crystal	space group	case	theory	remark	result	observed
fergusonite LaNbO4	C2/c, no. 15	-	SevenNet-0 (machine-learned potential)	doubtful	volume 14.5 Å³/atom	volume = 13.85 Å³/atom (diffraction)
Cs2KRbTe2	P-4m2	-	HSE03+SOC	without LO-TO splitting	top optical phonon 91 cm-1	-
CdZrZn2	P4/mmm	-	r2SCAN meta-GGA	-	energy of formation -0.16 eV/atom	-
tetragonal Ca1 Fe2 P1 Si1	I4mm, no. 107	-	vdW-DF-cx	-	volume 14.4 Å³/atom	-
trigonal F2 H1 Li3	P-3m1, no. 164	-	r2SCAN meta-GGA	-	density 2.068 g/cm³; mean distance to the nearest neighbour 1.998 Å; lattice constant a 2.824 Å; lattice constant c 6.956 Å; mean distance from the Li site to its 6 nearest neighbours 2.000 Å	-
Ca4Mg2Sb3As	Cm	on the lattice of Sr4Mg2Sb3As	WC	-	theoretical band gap 1.03 eV	-
Sb4O7	P-1	-	DFT (PBEsol)	without LO-TO splitting	top optical phonon 736 cm-1	-
zinc-blende InSb	F-43m	-	r2SCAN meta-GGA	doubtful: the gap is so narrow that the bands may be crossed or inverted	theoretical band gap 0.02 eV	band gap = 0.17 eV (ZnS type, 298 K)
SrMgAg2Zn2	P-3m1	-	DFT (PBEsol)	-	energy of formation -0.23 eV/atom	-
TaNbSb2O10	Amm2	-	HISS	-	bulk modulus 94 GPa	-
cubic Ti6PtGa intermetallic	Pm-3, no. 200	-	DFT-LDA	doubtful: it includes the strain energy of another functional's geometry	energy of formation -0.53 eV/atom	-
MgCdZn3Se5	Imm2	-	optPBE-vdW	-	hole mass (harmonic mean over directions) 0.296 m_e	-
tetragonal BaZnGa2Mg intermetallic	I-4m2, no. 119	constrained to the BaZnGa2Al lattice	r2SCAN meta-GGA	-	resistivity from phonons at 300 K (in the basal plane) 19.79 μΩ cm; resistivity from phonons at 300 K (along c) 15.51 μΩ cm; electron-phonon coupling constant λ 0.377; electrons' mean free path at 300 K 9.267 nm	-
monoclinic WMoNi2 intermetallic	Pm, no. 6	-	AM05	-	density of states within about 0.2 eV of the Fermi level 0.902 states/eV per atom	-
GaAl4PSb4	R3m	+3% biaxial strain in the (0001) plane, other dimensions held	MACE-MPA-0 (machine-learned potential)	-	energy relative to the unstrained cell 19.30 meV/atom; mean in-plane stress, positive in tension 3.441 GPa	-
Fe2P-type CoNiP	-	-	SevenNet-0 (machine-learned potential)	-	lowest optical phonon at the zone centre (negative if imaginary) -83.98 cm⁻¹	-
tetragonal Ag1 Cu1 Se4 Si1 Zn1	I-4, no. 82	-	DFT (PBEsol)	-	lowest optical phonon at the zone centre (negative if imaginary) 44.42 cm⁻¹	-
orthorhombic Ba2 Ge5 Pd2 Si1	Amm2, no. 38	-	r2SCAN meta-GGA	-	longitudinal speed of sound in a polycrystal 4.403 km/s; transverse speed of sound in a polycrystal 2.459 km/s; elastic Debye temperature 293.4 K	-
cubic magnesium zinc oxide (Mg3ZnO4)	Pm-3m, no. 221	under 5 GPa	HSEsol	-	theoretical band gap 4.25 eV	-
tetragonal Al4 As1 P2 Sb1	I-4, no. 82	-	SOGGA	-	volume 22.8 Å³/atom	-
tetragonal FePd intermetallic	I4_1/amd, no. 141	-	MEAM (force field)	-	elastic constant C44 49.58 GPa; Poisson's ratio (Hill average) 0.389	-
cubic V3Pb intermetallic	Pm-3n, no. 223	constrained to the V3Pt lattice	HISS	without LO-TO splitting	top optical phonon 342 cm-1	-
tetragonal MgIrZn2 intermetallic	I4/mmm, no. 139	-	DFT (PBEsol)	-	volume 14.2 Å³/atom	-
Cd2SnS3	Immm	-	PET-MAD-S 1.6 (machine-learned potential)	-	volume 21.6 Å³/atom	-